With r²SCAN+rVV10, we obtain for LiPdAg3 (No. 107) a compression modulus of 94 GPa. With r²SCAN, we obtain for Ag2Au8In (No. 12) a volume per atom of 18 Å³/atom. With r²SCAN, we obtain for the (211) face of lithium aluminum diselenide (No. 122) an E_surf of 0.6 J/m2. Calculations on cobalt monoarsenide (No. 216) with a learned potential, on a structure that the potential relaxed and DFT didn't yield a MLIP-relaxed volume (no DFT relaxation) of 17.76 Å³/atom, a ΔEf with both energy and relaxation from an ML potential instead of DFT of 0.181 eV/atom and a MLIP energy above competing phases (MLIP-relaxed structure, no DFT relaxation) of 519 meV/atom. Experiment gives CoAs (Cmcm) a volume of 13.43 Å³/atom (diffraction). Experiment gives CoAs (CoP type, Pnma) a formation enthalpy of -13.6 kcal/mol (298 K). With r²SCAN, we obtain for Ba4AgAuO6 (No. 63) a flatness of the minimum-surface-energy crystal shape of 1.164, a percentage of total facet area from the dominant form in the equilibrium morphology of 26 %, a ⟨γ⟩_Wulff of 0.72 J/m2, an E_form (5 nm NP) of -1.984 eV/atom and an ECS sphericity of 0.91. Calculations on Cs2CdTe2 (Ibam) with r²SCAN+rVV10 yield a volume per atom of 45 Å³/atom. Calculations on the (221) surface of Fe4Ni3 (P-1) with r²SCAN yield a ΔE_ads of undissociated H2O at the r²SCAN level of -0.55 eV. Calculations on the (211) surface of La2ScSi2 (P4/mbm) with r²SCAN+rVV10 yield an E_surf of 1.3 J/m2. Calculations on Ag2BeSiSe4 (No. 82) with r²SCAN yield a compression modulus of 62 GPa. With r²SCAN, we obtain for Sc2AlN (No. 15) a density ρ of 3.37 g/cm3, an energy above the lowest-energy combination of other phases of 116 meV/atom, a cohesive energy (E_coh) of 5.35 eV/atom and a total density of states (TDOS) at EF of 0.33 per eV per atom. Calculations on the (10-10) surface of Y2Ge3O9 (P63/mcm) with r²SCAN yield a VBM depth below vacuum of 7.3 eV. Calculations on Y4HgS2 (No. 63) with r²SCAN yield a volume per atom of 25 Å³/atom. Calculations on lithium selenogallate (No. 122) with a fit to the RPA's screening (on r²SCAN's bands) yield a reciprocal screening length of 1.17 Å⁻¹. With r²SCAN, we obtain for NaBaYF6 (No. 143) a volume per atom of 14 Å³/atom. With the study of a defect (r²SCAN, against HSE06's band edges), we obtain for the Mg interstitial (Mg_i) in Zn2HfO4 (No. 12) a ΔHf of the defect at EF = E_VBM + Eg/2 in its most favorable growth limit of 0.20 eV and an energy to form the interstitial from its elemental reservoir at a mid-gap Fermi level of -2.48 eV. With r²SCAN, we obtain for a single gallium impurity atom in B20 cobalt monosilicide a ΔH_sol(Ga) of -0.15 eV, an E_sol(Ga) at the solubility limit of 0.23 eV and a lattice volume change per dissolved gallium atom of 3.0 Å^3.